[DFT-PBE] Cd₄STe₇Zn₄ (space group #1), neutral zinc vacancy defect (site 2 of 4), supercell size: 32 atoms: average outward breathing displacement of the defect's nearest neighbours = 0.022 Å, largest displacement magnitude among host-lattice atoms = 0.261 Å
[DFT-PBEsol] HfFe2 (space group Fd-3m), Zr substituting for Hf, 12.5% Zr: DOS within ~0.4 eV of EF = 0.832 states/eV per atom, spin polarization P close to the Fermi level = -9.03 %, cell spin magnetic moment = 25.15 μ_B, maximum local spin moment = 1.829 μ_B
[hybrid DFT (HSE06)] GeSe2, neutral Se-on-Ge antisite in a sheet, 36-atom cell: electron affinity χ = 4.22 eV
[DFT-PBE] R-Nb2O5 (space group C2/m), (110) surface, 11.0 Å film: computed bandgap = 2.40 eV [measured: bulk Nb2O5 (amorphous): band gap 3.4 eV]
[DFT (r2SCAN)] L12 FePd₃, (111) surface, 11.0 Å thick: computed bandgap = 0.00 eV [measured: bulk FePd3 (Pm-3m): band gap 0 eV (a metal, no gap)]
[DFT-PBE] rocksalt NZr (space group #225): cell volume per atom = 12.0 Å³ per atom [measured: volume 11.99 Å³/atom (diffraction)]
[DFT (LDA)] CSi₂ (space group #156), neutral carbon vacancy defect (site 2 of 2), 24-atom supercell, Si-rich conditions (remark: doubtful: it includes the strain energy of another functional's geometry): energy of formation = 3.29 eV
[r2SCAN+D3(BJ)] beta′-CuZn, (110) surface, 8.4 Å thick: electron work function = 4.60 eV
[HSEsol] O₆Pb₂TiZr (space group #25), nitrogen incorporated on the oxygen sublattice (next to 2 Ti), on 1 of 24 sublattice sites: computed widest DOS gap near the Fermi level EF = 1.645 eV, computed occupied-unoccupied gap = 1.374 eV, cell spin magnetic moment = 1 μ_B, maximum local spin moment = 0.606 μ_B
[PBE+D3(BJ)] Pt3S2Se4 (space group C2/m), sheet, 2 layers: energy of cleavage = 0.64 J m-2
[DFT-PBEsol] CdMg₂O₆Zn₃ (space group #146), neutral magnesium vacancy defect (site 2 of 2), supercell size: 24 atoms: average outward breathing displacement of the defect's nearest neighbours = 0.197 Å, largest displacement magnitude among host-lattice atoms = 0.217 Å
[DFT (LDA)] CaF2-type CoSi₂, (111) surface, 15.3 Å thick (remark: doubtful: it includes the strain energy of another functional's geometry): surface energy σ = 1.78 J m-2
[PBE+D3(BJ)] HfZrSe4 (space group C2/m): lattice parameter a = 13.71 Å, b-axis length = 3.730 Å, cell parameter along the c axis = 6.446 Å, ρ = 6.685 g/cm3, avg. NN distance rNN = 2.671 Å, cell angle beta (conventional cell) = 118.0 degrees
[DFT-PBEsol] Co₃Ni₂ (space group #12), (001) surface, 3.9 Å thick: magnetization M = 1.40 μ_B/atom
[DFT-PBE] Hf₃SSe₅ (space group #156), neutral selenium-on-sulfur antisite defect, relative to the pure elements, supercell of 36 atoms (remark: doubtful: it includes the strain energy of another functional's geometry): energy of formation = 0.44 eV
[SevenNet-0 (machine-learned potential)] Al₈Co₃ (space group #12), (100) surface, 8.1 Å thick: surface energy σ = 0.66 J m-2
[WC] Li₂N₄NbTa (space group #12), (010) surface, 6.1 Å thick (remark: doubtful: it includes the strain energy of another functional's geometry): surface energy σ = 1.96 J m-2
[DFT (r2SCAN)] H4FeO2Cl2 (space group C2/m), (110) surface, 5.8 Å film: ionisation energy = 4.35 eV
[DFT (LDA)] AlN₄Sc₃ (space group #47), sulfur incorporated on the nitrogen sublattice (site 2 of 3), biaxially strained by +0.75% in the (100) plane ({110} in cubic notation), substituted fraction 1/16 (remark: doubtful: it includes the strain energy of another functional's geometry): ΔE_sub = 1.76 eV
[PBE+D3(BJ)] CdS₂Sn (space group #123): DOS within ~0.2 eV of EF = 0.172 states/eV per atom
[DFT (r2SCAN)] Cu₂FeS₄Sn (space group #42), gallium incorporated on the tin sublattice, on 1 of 4 sublattice sites (remark: doubtful): cell spin magnetic moment = 0.177 μ_B, maximum local spin moment = 3.212 μ_B
[HSE06@PBE] GeN₂OSi (space group #9): computed bandgap = 5.18 eV
[DFT-PBEsol] H₄Li₂Pd (space group #139), (101) surface, 11.0 Å thick: electron affinity χ = 3.91 eV
[DFT-PBE] Mo₂SSe₂Te, tantalum incorporated on the molybdenum sublattice (next to 2 Mo, 2 S, 3 Se and 1 Te) in a sheet, on 1 of 12 sublattice sites: ΔE_sub = -0.52 eV
[HSE06+D3(BJ)-ATM] MoSe₄W (space group #59), freestanding sheet, N = 2 layers: computed minimum vertical band gap = 1.847 eV [measured: bulk MoSe4W (alloy, P63/mmc): smallest direct gap 1.56 eV (optical absorption at room temperature)]
[MACE-MPA-0 (machine-learned potential)] N₂SiW (space group #156): formation energy = -0.59 eV per atom
[DFT-PBE] S₃TaTl (space group #62): lattice parameter a = 9.426 Å, b-axis length = 3.533 Å, cell parameter along the c axis = 14.68 Å, ρ = 6.543 g/cm3, avg. NN distance rNN = 2.518 Å, shortest interatomic distance d_min = 2.263 Å [measured: a = 9.228, b = 3.503, c = 14.209 Å (diffraction, on the paper's own axes)]
[DFT (LDA)] α-TiCl3 (space group R-3), sheet, 2 layers: electron work function = 5.32 eV
[HSE03] O₄Pb₃Sn (space group #107), freestanding sheet, N = 2 layers: computed minimum vertical band gap = 2.064 eV
[HSE06@PBE] Sb4Se3Te3 (space group Pm), sheet, 1 layer (remark: doubtful): electron affinity χ = 4.42 eV
[PET-OMat-S (machine-learned potential)] GeSi₅W₃ (space group #42) (remark: without LO-TO splitting): highest-frequency Γ mode without LO–TO splitting = 415 cm⁻¹
[PET-OMat-S (machine-learned potential)] GeLi₂O₃ (space group #36), silicon incorporated on the germanium sublattice, on 1 of 6 sublattice sites: ΔE_sub = -3.31 eV